{"formula": "WVS3Se", "sg": "Imm2", "case": "neutral Se-on-W antisite, 24-atom cell", "xc": "DFT (r2SCAN)", "density of states within about 0.4 eV of the Fermi energy [states/eV per atom]": 0.256, "spin polarization near EF [%]": -24.51, "total spin moment ms of the cell [μ_B]": 3.892, "largest local spin magnetic moment μ_spin [μ_B]": 1.006}
{"formula": "KNa2LaCl6", "sg": "R3", "case": "Pb_Na (site 1 of 2), 1 in 6", "xc": "DFT (r2SCAN)", "substitution energy [eV]": 3.5}
{"formula": "Y8AuGe5", "sg": "I-4", "case": "As_Ge (site 1 of 2), 1 in 10", "xc": "hybrid DFT (HSE06)", "substitution energy [eV]": -1.3}
{"formula": "GaAl2N3", "sg": "Cc", "xc": "DFT (r2SCAN)", "absorption edge at α = 10 μm⁻¹ [eV]": 5.074, "power reflection coefficient at 589 nm [%]": 13.83, "n at 589 nm": 2.184, "k (589 nm)": 0.000, "n at 193 nm": 2.914, "k (193 nm)": 0.642, "experimental value": "GaAl2N3 (alloy, P63mc): refractive index = 2.211 (film, along c, prism coupling at 632.8 nm)"}
{"formula": "Zr5Ru(100) surface", "sg": "C2/m", "case": "20.5 Å film", "xc": "DFT (LDA)", "E_vac − EF [eV]": 3.7}
{"formula": "KNa2Sb(110) surface", "sg": "Fm-3m", "case": "5.4 Å film", "xc": "vdW-DF-cx", "remark": "doubtful: it includes the strain energy of another functional's geometry", "specific surface energy [J/m2]": 0.4}
{"formula": "SnPt3Se8", "sg": "P2/m", "case": "neutral V_Pt (site 2 of 3), 24-atom cell", "xc": "r2SCAN+D3(BJ)", "remark": "doubtful: the cell, or its vacuum, may be too small for this result", "average outward breathing displacement of the defect's nearest neighbours [Å]": 0.169, "maximum host-atom displacement [Å]": 0.700}
{"formula": "CaMg2Pt9", "sg": "R-3m", "xc": "hybrid DFT (HSE06)", "density of states within about 0.4 eV of the Fermi energy [states/eV per atom]": 0.480}
{"formula": "Mg2LaSnGe", "sg": "I4mm", "xc": "OFR2", "remark": "doubtful: it includes the strain energy of another functional's geometry", "heat of formation [eV per atom]": -0.6}
{"formula": "Zr6CuTe2(10-10) surface", "sg": "P-62m", "case": "19.7 Å film", "xc": "hybrid DFT (HSE06)", "density of states within about 0.2 eV of the Fermi energy [states/eV per atom]": 0.714}
{"formula": "Mg14AlSn", "sg": "Amm2", "case": "neutral Al-on-Mg antisite (site 2 of 7), 32-atom cell, from the pure elements", "xc": "hybrid DFT (HSE06)", "remark": "doubtful: it includes the strain energy of another functional's geometry", "formation enthalpy [eV]": 0.0}
{"formula": "In3Ga5Se4S4", "sg": "P1", "case": "As substituting for S (site 2 of 4), 1 in 8", "xc": "rVV10", "cell parameter a [Å]": 3.886, "unit cell dimension b [Å]": 6.754, "c-axis length [Å]": 16.25, "mean dopant-site bond length (CN = 3) [Å]": 2.520, "volume change per atom [%]": 0.004}
{"formula": "CoPt(10-10) surface", "sg": "P-3m1", "case": "9.2 Å film", "xc": "hybrid DFT (HSE06)", "remark": "doubtful: it includes the strain energy of another functional's geometry", "specific surface energy [J/m2]": 1.7}
{"formula": "Mn2CoCu3Ni2", "sg": "Fmmm", "xc": "DFT (PBEsol)", "net magnetic moment μ [Bohr magnetons per atom]": 1.1}
{"formula": "rock-salt MgSe", "sg": "Fm-3m", "xc": "hybrid DFT (HSE06)", "bulk modulus K [GPa]": 66, "experimental value": "bulk modulus = 62.8 GPa (powder, energy-dispersive X-ray diffraction under pressure)"}
{"formula": "CoPt7", "sg": "Fm-3m", "xc": "DFT (PBEsol)", "c44 [GPa]": 110.5, "largest local spin magnetic moment μ_spin [μ_B]": 2.071, "ΔE_mix vs. Fm-3m Co and Fm-3m Pt [meV atom⁻¹]": -26.72, "Poisson's ratio from the Hill-averaged bulk and shear moduli": 0.351, "longitudinal wave speed cL in a polycrystal [km s⁻¹]": 4.446, "aggregate shear-wave velocity VS [km s⁻¹]": 2.128}
{"formula": "IrBiTe", "sg": "P213", "case": "neutral Ir vacancy, 48-atom cell, from the pure elements", "xc": "DFT (LDA)", "remark": "doubtful: it includes the strain energy of another functional's geometry", "formation enthalpy [eV]": 1.9}
{"formula": "wurtzite BeO", "sg": "P63mc", "case": "Ni substituting for Be, 1 in 36", "xc": "hybrid DFT (HSE06)", "remark": "doubtful: the run may have ended in a false, metastable or unconverged electronic or spin state", "theoretical widest DOS gap near the Fermi level EF [eV]": 3.050, "experimental value": "undoped BeO (P63mc): band gap = 10.5 eV (300 K, average over anisotropy)"}
{"formula": "Pd4CuIn", "sg": "C2/m", "case": "neutral Cu_Pd (next to 2 Cu, 3 In and 7 Pd), 36-atom cell, from the pure elements", "xc": "PET-MAD-S 1.6 (machine-learned potential)", "formation enthalpy [eV]": 0.3}
{"formula": "Ca5Bi3O12", "sg": "P-62m", "case": "neutral V_O (3-fold site), 40-atom cell, from the pure elements", "xc": "hybrid DFT (HSE06)", "remark": "doubtful: it includes the strain energy of another functional's geometry", "formation enthalpy [eV]": 1.5}
{"formula": "V5MoMn4", "sg": "P4/mmm", "case": "(110) surface, 8.1 Å film", "xc": "PET-OMat-S (machine-learned potential)", "specific surface energy [J/m2]": 2.8}
{"formula": "InAl3N2P2", "sg": "P3m1", "xc": "PET-MAD-S 1.6 (machine-learned potential)", "remark": "without LO-TO splitting", "highest-frequency Γ mode without LO–TO splitting [cm^-1]": 688}
{"formula": "tetragonal lead titanium oxide", "sg": "P4mm", "case": "Re_Pb, 1 in 8", "xc": "DFT (r2SCAN)", "remark": "doubtful", "substitution energy [eV]": 3.8}
{"formula": "Cs2NiP2S6", "sg": "P21/c", "case": "neutral P_Ni, 44-atom cell", "xc": "r2SCAN50", "theoretical widest DOS gap near the Fermi level EF [eV]": 5.145, "theoretical E_gap (HOMO-LUMO) [eV]": 5.145, "total spin moment ms of the cell [μ_B]": 5, "largest local spin magnetic moment μ_spin [μ_B]": 1.778}